Calculated properties

- hexagonal ordered Hf0.75Zr0.25(11-20) surface (space group P-6m2, hexagonal), film thickness 9.6 Å: DFT (PBE) average nearest-neighbor distance 3.040 angstrom, height difference between the highest and lowest nuclei in the film 7.820 angstrom, separation of the closest pair of atoms 3.013 angstrom
- BN (space group P-6m2), sheet, 3 layers: DFT (LDA) ionization potential 6.04 eV
- CrSn2 (space group P6422), (0001) surface, 9.9 Å film: DFT (LDA) (remark: doubtful: it includes the strain energy of another functional's geometry) γ_surf 0.73 J m⁻²
- H4MnO2Cl2 (space group C2/m): DFT (PBE) unit cell dimension a 8.097 angstrom, b lattice parameter 8.719 angstrom, cell length c 3.752 angstrom, calculated density 2.102 g/cm^3, average nearest-neighbor distance 1.390 angstrom, lattice angle β of the conventional cell 105.1 °; vs observed: a = 7.406, b = 8.803, c = 3.688 Å (298 K, X-ray powder diffraction, on the paper's own axes), density = 2.272 g/cm³ (pycnometry)
- Sn5Si7 (space group P1), neutral Si vacancy (site 1 of 7), 24-atom cell: revPBE calculated E_gap (HOMO-LUMO) 0.000 eV
- triclinic ordered Hf0.5Zr0.5WN2O2 (space group P1, triclinic): GW (G0W0@PBEsol) calculated electronic band gap 1.45 eV
- trigonal ordered LiCl0.5Br0.5 (space group P3m1, trigonal), V_Cl^{0} center, 36-atom simulation cell: DFT (PBEsol) cell spin magnetic moment 1 μB, largest single-site spin moment (m_max) 0.041 μB
- monoclinic Mo1 Nb1 S3 Se1 (space group Cm, monoclinic), 2D sheet, 1-layer slab: PBE+D3(BJ) formation energy -0.89 eV/atom
- Sr2Ca2Bi2O (space group Imm2), (100) surface, 9.6 Å film: DFT (r2SCAN) electron affinity χ 2.50 eV
- rhombohedral Pb1 S1 Se1 Sn1 (space group R3m, rhombohedral): PBE0@PBE calculated largest spacing between adjacent energy levels near the Fermi level 1.116 eV, calculated E_gap (HOMO-LUMO) 1.116 eV
- monoclinic ordered Ga0.5Al0.5As0.5P0.5(010) surface (space group Cm, monoclinic), film thickness 11.8 Å: DFT (PBEsol) ionization potential 5.33 eV
- Ir1 O2, (100) thin film, ≈11 Å thick, O → S substitution at the outermost O sites: DFT (PBE) work function Φ 5.35 eV
- trigonal ordered In0.75Ga0.25Te0.25Se0.75 (space group P3m1, trigonal), Si_Ga center, substitution level 1/4: r²SCAN+rVV10 (remark: doubtful) cell spin magnetic moment 0.333 μB, largest single-site spin moment (m_max) 0.033 μB
- ordered Al0.5Ga0.5N, 2D sheet: hybrid DFT (HSE06) calculated electronic band gap 3.78 eV
- 4H-Ge (space group P63/mmc), (0001) surface, 6.7 Å film, hydrogen-capped: hybrid DFT (HSE06) ionization potential 5.01 eV
- Ag2CuSn (space group Pmn21), (100) surface, 9.2 Å film: DFT (PBEsol) work function Φ 4.59 eV
- MoPt2-type VNi2(010) surface, film thickness 3.5 Å: MEAM (force field) γ_surf 2.46 J m⁻²
- Cd2SSe (space group R-3m), (11-20) surface, 7.9 Å film: DFT (PBEsol) electron affinity χ 5.05 eV
- YSc2N3 (space group I4/mmm), (110) surface, 6.9 Å film: AM05 ionization potential 2.85 eV
- hexagonal Cl1 Mg2 P1(11-20) surface (space group P-6m2, hexagonal), film thickness 11.2 Å: DFT (PBEsol) ionization potential 4.95 eV
- ZnGeCl6 (space group C2), sheet, 1 layer: r²SCAN+D3(BJ) ionization potential 8.03 eV
- tetragonal ordered Hf0.5Zr0.5N(110) surface (space group P4/mmm, tetragonal), film thickness 9.1 Å: DFT (PBE) mean density of states in a window of roughly ±0.2 eV centred on E_F 0.423 states/eV per atom
- SiGe3O8 (space group C2), Al substituting for Si, 1 in 4: HSE03 calculated largest spacing between adjacent energy levels near the Fermi level 4.587 eV, calculated E_gap (HOMO-LUMO) 0.588 eV, cell spin magnetic moment 1 μB, largest single-site spin moment (m_max) 0.217 μB
- Ga5AlSbAs5 (space group P2): DFT (PBE) atomic volume 24.7 Å^3/atom